{"formula": "stannite-type Cu2Se4SnZn", "case": "(001)-plane biaxial strain: -1.6%", "xc": "PBEsol", "mean atomic volume [A^3/atom]": 22, "expt.": "unstrained Cu2Se4SnZn (I-42m): volume = 22.93 Å³/atom (diffraction)"}
{"formula": "ilmenite-type GeO3Zn", "case": "pressure: 4.5 GPa", "xc": "PBEsol", "mean atomic volume [A^3/atom]": 10}
{"formula": "monoclinic GaInO3", "sg": "Cm, No. 8", "xc": "PBE+D3", "mean atomic volume [A^3/atom]": 12, "expt.": "GaInO3 (P63/mmc): volume = 11.42 Å³/atom (diffraction)"}
{"formula": "orthorhombic CdF3HMg", "sg": "Cmcm, No. 63", "case": "pressure: 12 GPa", "xc": "PBE", "mean atomic volume [A^3/atom]": 11}
{"formula": "rhombohedral CTa", "sg": "R3m, No. 160", "xc": "r2SCAN", "mean atomic volume [A^3/atom]": 14, "expt.": "CTa (Fm-3m): volume = 11.04 Å³/atom (diffraction)"}
{"formula": "orthorhombic Fe2K3O4", "sg": "Fdd2, No. 43", "xc": "PBE+U", "mean atomic volume [A^3/atom]": 17, "expt.": "Fe2K3O4 (Fddd): volume = 16.22 Å³/atom (diffraction)"}
{"formula": "Sn7Si5", "sg": "P3m1", "case": "-1% biaxial strain in the (0001) plane", "xc": "GFN1-xTB (tight binding)", "mean atomic volume [A^3/atom]": 28}
{"formula": "NiAg2Al5", "sg": "Pmm2", "xc": "PBEsol", "mean atomic volume [A^3/atom]": 15}
{"formula": "tetragonal O6ScSr2Ta", "sg": "P4/mmm, No. 123", "xc": "SevenNet-0 (machine-learned potential)", "mean atomic volume [A^3/atom]": 14}
{"formula": "hexagonal GeO2", "xc": "rigid-ion Morse (force field)", "mean atomic volume [A^3/atom]": 17, "expt.": "volume = 13.54 Å³/atom (298 K, diffraction)"}
{"formula": "monoclinic Br4Cl4HfZr", "sg": "P2, No. 3", "case": "+3% uniaxial strain parallel to [100]", "xc": "PBE+D3(BJ)", "mean atomic volume [A^3/atom]": 31}
{"formula": "rhombohedral Al2B2GaN5", "sg": "R3m, No. 160", "xc": "PBE", "mean atomic volume [A^3/atom]": 9}
{"formula": "InGaN2", "sg": "Cm", "xc": "PBE", "mean atomic volume [A^3/atom]": 14}
{"formula": "SrFe2PbO6", "sg": "P4/mmm", "xc": "MACE-MPA-0 (machine-learned potential)", "mean atomic volume [A^3/atom]": 12}
{"formula": "monoclinic Ni4PdPt3Si8", "sg": "Pm, No. 6", "case": "pressure: 20 GPa", "xc": "PET-OMat-S (machine-learned potential)", "mean atomic volume [A^3/atom]": 12}
{"formula": "cubic Au", "sg": "Fm-3m, No. 225", "case": "pressure: 8 GPa", "xc": "EAM (force field)", "mean atomic volume [A^3/atom]": 16, "expt.": "Au (Fm-3m) at ambient pressure: volume = 16.96 Å³/atom (diffraction)"}
{"formula": "TiMn2", "sg": "P63/mmc", "xc": "LDA", "mean atomic volume [A^3/atom]": 12, "expt.": "volume = 13.27 Å³/atom (diffraction)"}
{"formula": "Co4Ni4Ge3Si5", "sg": "Pm", "xc": "PBEsol", "mean atomic volume [A^3/atom]": 12}
{"formula": "rhombohedral Cl6K2LiLu", "sg": "R-3m, No. 166", "xc": "r2SCAN", "mean atomic volume [A^3/atom]": 27}
{"formula": "HfTi8", "sg": "Amm2", "case": "+1% biaxial strain in the (001) plane", "xc": "PET-MAD-S 1.6 (machine-learned potential)", "mean atomic volume [A^3/atom]": 18}
{"formula": "Ge2STe", "sg": "Pm", "xc": "LDA", "mean atomic volume [A^3/atom]": 23}
{"formula": "ScAl3C3", "sg": "P63/mmc", "case": "-0.5% uniaxial strain along [0001]", "xc": "PBEsol", "mean atomic volume [A^3/atom]": 11, "expt.": "unstrained ScAl3C3 (P63/mmc): volume = 11.68 Å³/atom (diffraction)"}
{"formula": "tetragonal HgTe2Zn", "sg": "P-4m2, No. 115", "xc": "PBEsol", "mean atomic volume [A^3/atom]": 31}
{"formula": "monoclinic Co2Fe3Ni", "sg": "P2/m, No. 10", "xc": "MACE-MPA-0 (machine-learned potential)", "mean atomic volume [A^3/atom]": 12}
{"formula": "monoclinic AsCo4Cr8P11", "sg": "Pm, No. 6", "xc": "PBE", "mean atomic volume [A^3/atom]": 12}
{"formula": "monoclinic I6K5Rb", "sg": "C2/m, No. 12", "xc": "PBE+D3(BJ)", "mean atomic volume [A^3/atom]": 44}
{"formula": "orthorhombic TaW", "sg": "Cmmm, No. 65", "xc": "MACE-MPA-0 (machine-learned potential)", "mean atomic volume [A^3/atom]": 17}
{"formula": "β-brass (CuZn)", "xc": "PBEsol", "mean atomic volume [A^3/atom]": 12, "expt.": "volume = 12.77 Å³/atom (diffraction)"}
{"formula": "tetragonal Co2CuTa", "sg": "P4/mmm, No. 123", "xc": "SevenNet-0 (machine-learned potential)", "mean atomic volume [A^3/atom]": 12}
{"formula": "monoclinic HfMgO7Si2", "sg": "C2, No. 5", "case": "-1.5% uniaxial strain parallel to [010]", "xc": "MACE-MPA-0 (machine-learned potential)", "mean atomic volume [A^3/atom]": 12}
{"formula": "tetragonal Ge2HoRu2", "sg": "I4/mmm, No. 139", "xc": "PET-OMat-S (machine-learned potential)", "mean atomic volume [A^3/atom]": 18}
{"formula": "orthorhombic Ni3Pd2RuSi3", "sg": "Amm2, No. 38", "xc": "PBEsol", "mean atomic volume [A^3/atom]": 12}